compound & symmetry & case & theory & remark & calculated electronic band gap [eV] & experiment \\
\hline
Bi$_5$SbSe$_2$Te$_7$ & P3m1, no. 156 & biaxial ε$_∥$ = +1%, (0001) plane & HSE06@PBE & - & 0.31 & - \\
rocksalt CdSe & - & - & rSCAN & - & 0.00 & CdSe (phase not stated): band gap = 1.8 eV (300 K, direct; wurtzite or zinc blende not distinguished) \\
Hf$_2$WTi$_2$C$_5$ & R3m, no. 160 & uniaxial strain ∥ [1-100]: +1.5% & PBE & - & 0.00 & - \\
PHF$_2$ & P2$_1$2$_1$2$_1$, no. 19 & - & r2SCAN+D3(BJ) & - & 3.40 & - \\
NaLaZr$_2$O$_6$ & Fm-3m, no. 225 & - & PBEsol & - & 2.57 & - \\
Ti$_2$ZrSe$_6$ & - & 2D sheet & r2SCAN & - & 0.00 & - \\
AlB$_2$N$_3$ & R32, no. 155 & under 2 GPa & HSE06 & - & 3.28 & - \\
Ge2N2O & Cmc21 & -1% biaxial strain in the (100) plane & PBE & - & 2.63 & - \\
SnSSe & P2/m, no. 10 & ε = +3% along [001], all other strain components zero & LDA & - & 0.46 & SnSSe (alloy, P-3m1): band gap = 1.59 eV (nanostructure, diffuse reflectance) \\
NaNbO3 & R3m & - & HSE06@PBE & - & 4.25 & NaNbO3 (Pbcm): optical gap = 3.5 eV (at an unstated temperature, by electron energy-loss spectroscopy, on a polycrystal) \\
Mg$_2$PCl & R3m, no. 160 & - & SCAN & - & 0.60 & - \\
AuBiH$_4$ & Cmmm, no. 65 & under 6 GPa & PBE+D3(BJ) & - & 0.00 & - \\
Ru$_2$GeSi & P2$_1$, no. 4 & uniaxial strain ∥ [001]: +0.8% & PBEsol & doubtful: the gap is so narrow that the bands may be crossed or inverted & 0.12 & unstrained RuSi0.5Ge0.5 (alloy, P213): band gap = 0.2 eV (electrical transport) \\
TiTaCoAl$_3$ & Amm2, no. 38 & biaxial ε$_∥$ = +0.75%, (010) plane & r2SCAN & - & 0.00 & - \\
PbBi$_2$Se$_4$ & - & 2D sheet, uniaxially strained in-plane by +3%, normal to a shortest lattice vector & PW91 & - & 0.74 & - \\
GeSi3 & R3m & +1.5% biaxial strain in the (0001) plane & GW (G₀W₀@PBE) & - & 0.92 & - \\
ScGaAl$_2$N$_4$ & P-42m, no. 111 & biaxial ε$_∥$ = +0.8%, (001) plane & PBEsol & - & 2.93 & - \\
Hg$_4$S$_3$Te & P3m1, no. 156 & - & HSE06 & - & 0.00 & - \\
RbPb$_2$PBr$_2$ & P-6m2, no. 187 & (0001)-plane biaxial strain: +2%, cell clamped out of plane & HSE06@PBE & - & 0.48 & - \\
HfTiNi$_2$Sn$_2$ & Pmn2$_1$, no. 31 & biaxial ε$_∥$ = +1.5%, (100) plane & r2SCAN & - & 0.39 & - \\
Al$_2$PAs & P3m1, no. 156 & - & GW (G₀W₀@PBE) & - & 2.42 & - \\
EuCO$_3$ & R3m, no. 160 & under 12 GPa & HSE06 & - & 2.29 & - \\
LuScTa$_2$O$_8$ & P2, no. 3 & biaxial ε$_∥$ = -1.5%, (001) plane & r2SCANh & - & 5.60 & - \\
TaGe$_2$Sb & P3m1, no. 156 & same cell size and shape as VGe$_2$Sb & r2SCAN+rVV10 & - & 0.00 & - \\
NaIO$_2$F$_2$ & Cmcm, no. 63 & biaxial ε$_∥$ = +2.4%, (010) plane & PBEsol & - & 4.29 & - \\
CaZrO$_3$ & P4mm, no. 99 & - & HSE06@PBE & - & 5.20 & - \\
NaLiSO & P3m1, no. 156 & - & PBE0 & - & 2.19 & - \\
HfSnSi$_2$O$_8$ & I-4m2, no. 119 & - & PBEsol & - & 2.87 & - \\
rock-salt CsF & Fm-3m & - & GW (G₀W₀@PBE) & - & 8.16 & band gap = 9.9 eV \\
RbKH$_2$ & P4/mmm, no. 123 & - & PBE & - & 2.85 & - \\
YSc$_3$GaN$_5$ & I4mm, no. 107 & same cell size and shape as YSc$_3$InN$_5$ & B3LYP & - & 1.77 & - \\
BaBe3O4 & P-62c & on the lattice of SrBe3O4 & HSE06 & - & 6.01 & - \\